First-principles data

| compound | space group | case | functional | remark | result | expt. |
|---|---|---|---|---|---|---|
| Sr2TiFeO6 | Fm-3m | +3% uniaxial strain along [110] | WC | doubtful | density of states within about 0.2 eV of the Fermi energy 0.393 states/eV per atom; spin polarization around the Fermi energy -72.67 %; highest spin magnetic moment among all atomic sites 1.766 μ_B | - |
| Zn3SSeTe | P3m1 | - | DFT (PBE) | - | cell length a 4.097 Å; cell length c 10.04 Å; theoretical density 4.947 g cm⁻³; average nearest-neighbor distance ⟨d_NN⟩ 2.456 Å; minimum first-shell distance around Zn 2.347 Å; d_max from Zn to its first coordination shell 2.660 Å | - |
| LuVAs2Cl2 | No. 6 | - | PBE+D3(BJ) | - | theoretical E_g 0.56 eV | - |
| FeCo2Pd | P4mm | - | DFT (PBE) | - | cell length a 2.636 Å; cell length c 7.120 Å; theoretical density 9.401 g cm⁻³; average nearest-neighbor distance ⟨d_NN⟩ 2.503 Å | - |
| Cu2CdSnO4 | No. 107 | at p = 10 GPa | optB88-vdW | - | mean atomic volume 11.6 Å³/atom | - |
| BaSb2O6 | No. 162 | (11-20) plane strained biaxially by -2.4% | HSE06@PBE | - | theoretical minimum vertical band gap 4.825 eV | - |
| CuPt-ordered In0.5Ga0.5As | - | (0001) plane strained biaxially by +2% | DFT (PBEsol) | - | mean atomic volume 26.2 Å³/atom | - |
| AgAl2NbCo8 | No. 156 | - | PET-OMat-S (machine-learned potential) | - | Voigt–Reuss–Hill shear modulus 56.26 GPa; VRH-averaged elastic modulus E 151.0 GPa; c11 243.0 GPa; c12 124.8 GPa; c13 110.9 GPa; c33 255.6 GPa | - |
| Ta2MoGa | No. 225 | - | DFT (PBE) | without LO-TO splitting | highest-frequency Γ mode without LO–TO splitting 202 cm-1 | - |
| Cr3Pt | No. 194 | - | DFT (r2SCAN) | doubtful: a missing or small moment may come from starting with too little spin, or none | enthalpy of formation 0.23 eV per atom | - |
| hexagonal BN | - | uniaxially strained by +1% along [1-100] | vdW-DF-cx | - | effective mass of electrons 0.46 m_e | - |
| VMo4Si10 | No. 139 | - | DFT (PBEsol) | - | cell length a 3.176 Å; cell length c 39.09 Å; theoretical density 6.028 g cm⁻³; average nearest-neighbor distance ⟨d_NN⟩ 2.568 Å; minimum first-shell distance around V 2.555 Å; d_max from V to its first coordination shell 2.565 Å | - |
| In2Ga3AuBi6 | No. 156 | - | PET-OMAD-S (machine-learned potential) | - | frequency of the lowest Γ-point optical mode (negative values denote imaginary frequencies) 12.98 cm-1 | - |
| erniggliite (Tl2As2SnS6) | - | uniaxially strained by +1.5% along [0001] | MACE-MPA-0 (machine-learned potential) | - | mean atomic volume 27.5 Å³/atom | unstrained Tl2As2SnS6 (P-3): volume = 25.17 Å³/atom (diffraction) |
| AlGaMgO4 | No. 160 | - | PET-MAD-S 1.6 (machine-learned potential) | - | mean atomic volume 10.3 Å³/atom | - |
| Pt2AgZn | No. 47 | (100) plane strained biaxially by -1% | DFT (PBEsol) | - | cell length a 2.852 Å; b-axis lattice constant 3.632 Å; cell length c 5.700 Å; theoretical density 15.85 g cm⁻³; average nearest-neighbor distance ⟨d_NN⟩ 2.695 Å; minimum first-shell distance around Pt 2.675 Å | - |